## Fe2CoNi5 (Pmmm)
PBEsol results
V/N: 10.6 A^3/atom

## Au2In (P6_3/mmc)
vdW-DF-C09 results
V/N: 18.8 A^3/atom

## TaNbCrN3 (Imm2)
PBEsol results
density of states within about 0.2 eV of the Fermi energy: 0.565 states/eV per atom
spin polarization around the Fermi energy: 38.96 %
maximum spin magnetic moment on a single atom: 2.419 Bohr magnetons

## WNbSe3Te (P3m1), +3% (0001) biaxial strain, out-of-plane dimension fixed
r²SCAN+rVV10 results
density of states within about 0.2 eV of the Fermi energy: 0.516 states/eV per atom

## In2AlP2As (P3m1)
PBE results
remark: without LO-TO splitting
highest optical phonon frequency at Γ: 411 cm⁻¹

## ordered GaP0.5As0.5 (F-43m)
r²SCAN+D3(BJ) results
remark: doubtful: it includes the strain energy of another functional's geometry
formation enthalpy: -0.46 eV per atom

## tetragonal SrRuO3 (I4/mcm), +1% [110] uniaxial strain
PW91 results
total magnetic moment per atom: 0.38 μB/atom
expt.: unstrained SrRuO3 (orthorhombic perovskite, Pnma): saturation moment per atom = 0.28 μB

## ordered Na0.5Li0.5S (P6_3/mmc)
LDA results
formation enthalpy: -1.09 eV per atom

## TlNbO4 (Cmmm)
MACE-MPA-0 (machine-learned potential) results
G_Hill: 49.02 GPa
E_Hill: 130.8 GPa

## In2SbBi (P4mm)
PBE+D3(BJ) results
V/N: 28.5 A^3/atom

## diamond-cubic Ge
MACE-MPA-0 (machine-learned potential) results
V/N: 23.4 A^3/atom
expt.: volume = 22.63 Å³/atom (298 K, diffraction)

## Ta5NbN6 (R3)
WC results
remark: doubtful: it includes the strain energy of another functional's geometry
formation enthalpy: -0.88 eV per atom

## Ca2SO (P4/mmm)
PBE results
orientationally averaged effective hole mass (harmonic average): 0.764 m_e

## BiS2 (C2/m)
PBE+D3(BJ) results
formation enthalpy: -0.44 eV per atom

## Co2Ni2Cu (R3m), under biaxial strain of -0.75% in the (0001) plane
PBE results
total magnetic moment per atom: 0.85 μB/atom

## C15 NbCo2 (Fd-3m), under biaxial strain of +2% in the (001) plane
PBE results
ρ_calc: 9.040 g cm⁻³
nearest-neighbor distance averaged over all atoms: 2.503 Å
minimum distance from Nb to its nearest neighbors: 2.754 Å
first-shell Nb bond distance (max.): 2.931 Å
ε⊥ (normal to the (001) plane): -1.823 %